Calculated properties

We ran DFT (r2SCAN) on Co4 Ni1 in Immm, No. 71 (+2.4% biaxial (100) strain at constant perpendicular cell length) and found that its density of states within about 0.2 eV of the Fermi level is 0.889 states/eV per atom, its spin polarisation near the Fermi level is -68.10 %, its largest spin moment on one atom is 2.013 μB, its energy relative to the unstrained cell is 18.79 meV/atom and its mean in-plane stress, positive in tension is 11.00 GPa.
We ran HLE17 on Ag1 Ga1 Mg2 Se4 in I-42m, No. 121 (sheared by +1.12% between the [100] and [001] axes) and found that its calculated band gap is 2.31 eV.
When Ag5 Cu1 in P4/mmm, No. 123 is calculated with EAM (force field), the elastic constant C44 is 49.89 GPa, the Poisson's ratio (Hill average) is 0.364, the longitudinal speed of sound in a polycrystal is 3.886 km/s, the transverse speed of sound in a polycrystal is 1.796 km/s and the elastic Debye temperature is 237.2 K.
We ran hybrid DFT (HSE06) on B1 In2 Ir2 in Immm, No. 71 and found that its bulk modulus is 168 GPa.
When 27R-SiC in R3m (+2% uniaxial strain along [0001]) is calculated with GFN1-xTB (tight binding), the volume is 11.4 Å³ per atom. As measured, unstrained SiC (27-layer polytype, R3m) has a volume of 10.34 Å³/atom (diffraction).
When Al2 Au2 Cu1 Sc2 Zn1 in P-4m2, No. 115 is calculated with PET-MAD-S 1.6 (machine-learned potential), the energy of formation is -0.57 eV per atom.
We ran r²SCAN+SOC on Nb2 Si6 W1 in C222, No. 21 and found that its density of states within about 0.2 eV of the Fermi level is 0.287 states/eV per atom.
We ran hybrid DFT (HSE06) on Br6 Cu2 Ti1 in R-3, No. 148 and found that its calculated band gap is 1.58 eV.
We ran EAM (force field) on Cu1 Mo3 in Immm, No. 71 (remark: doubtful: it relaxed to a cell whose proportions differ from the given one's by over 8%; without LO-TO splitting) and found that its top optical phonon is 268 cm⁻¹.
When Cl2 Mn1 O2 Pb2 in I4/mmm, No. 139 is calculated with DFT (r2SCAN), the net moment is 0.70 μB per atom.
When ordered InP0.4Sb0.6 in I-4m2, No. 119 is calculated with HISS, the calculated band gap is 0.69 eV.
When Sr3Co2O6 in I4/mmm is calculated with DFT (r2SCAN) (remark: doubtful: the run may have ended in a false, metastable or unconverged electronic or spin state), the lowest optical phonon at the zone centre (negative if imaginary) is -619.5 cm⁻¹.
We ran DFT (LDA) on Mg3 Zr2 in R-3m, No. 166 ((0001) plane strained biaxially by +3%) and found that its calculated band gap is 0.00 eV.
We ran LC-ωPBE on anti-Ruddlesden-Popper Ca4Sb2O in I4/mmm and found that its volume is 25.3 Å³ per atom. Experimentally, Ca4Sb2O (I4/mmm) has a volume of 25.53 Å³/atom (diffraction).
When C4 Ca1 Fe4 La3 in I4mm, No. 107 is calculated with DFT (PBEsol), the volume is 16.3 Å³ per atom.
When InScO3 in Imma is calculated with optB88-vdW, the volume is 12.6 Å³ per atom.
We ran DFT (LDA) on Hg1 Mg2 Te5 Zn2 in R3m, No. 160 and found that its calculated smallest direct gap is 0.656 eV.
We ran HSE03 on Hf1 In1 Ir1 Ru1 in F-43m, No. 216 and found that its calculated band gap is 0.00 eV.
When Cd1 Ni1 Rh1 Sc1 in F-43m, No. 216 is calculated with DFT (LDA) (remark: without LO-TO splitting), the top optical phonon is 230 cm⁻¹.
We ran LAK on Hf4 Pd1 Pt1 in P4/mmm, No. 123 and found that its density of states within about 0.2 eV of the Fermi level is 0.586 states/eV per atom.
When Pd1 Pt2 Se8 Sn1 in P-1, No. 2 is calculated with r²SCAN+D3(BJ), the energy of formation is -0.41 eV per atom.
When Si2 V2 W1 in P4/mbm, No. 127 is calculated with DFT (r2SCAN), the lattice constant a is 6.443 Å, the lattice constant c is 3.220 Å, the density is 8.496 g/cm³ and the mean distance to the nearest neighbour is 2.432 Å.
When Ca4 O8 Si1 Ti1 in Cmmm, No. 65 is calculated with HSE12 (remark: doubtful: it includes the strain energy of another functional's geometry), the energy of mixing from Ca2SiO4 and Ca2TiO4 in the I4/mmm structure is -18.50 meV/atom.
We ran r²SCAN+SOC on V3C2 in R-3c and found that its density of states within about 0.2 eV of the Fermi level is 0.635 states/eV per atom.
When CsMgH3 in R-3m is calculated with r²SCAN+SOC, the volume is 16.6 Å³ per atom.
When As1 Si1 W6 in Pm-3, No. 200 is calculated with DFT (PBEsol), the energy of formation is 0.11 eV per atom.
When Au5 Sc1 in F-43m, No. 216 is calculated with SCAN, the energy of formation is -0.39 eV per atom.
When BaMg2Sb2 in I4/mmm is calculated with DFT (r2SCAN), the lattice constant a is 4.572 Å, the lattice constant c is 14.82 Å, the density is 4.604 g/cm³, the mean distance to the nearest neighbour is 3.057 Å and the shortest distance from Mg to another atom is 2.876 Å. As measured, BaMg2Sb2 (Al2CaSi2 type, P-3m1) has a density of 4.47 g/cm³ (X-ray density).
When V2W3C2N3 in P-6m2 is calculated with hybrid DFT (HSE06), the energy of formation is -0.48 eV per atom.
When As3 B2 Ga1 in P3m1, No. 156 (with the lattice vectors of GaB2P3) is calculated with DFT (r2SCAN), the mean distance to the nearest neighbour is 2.040 Å and the mean distance from the As site to its first shell of neighbours is 2.043 Å.
When Al1 C1 In1 Ti2 in P4/mmm, No. 123 (with the lattice vectors of Sc2InAlC) is calculated with vdW-DF-cx, the density of states within about 0.2 eV of the Fermi level is 1.001 states/eV per atom.
We ran BEEF-vdW on Be3 Hg2 S2 Te3 in Imm2, No. 44 and found that its energy of formation is -0.27 eV per atom.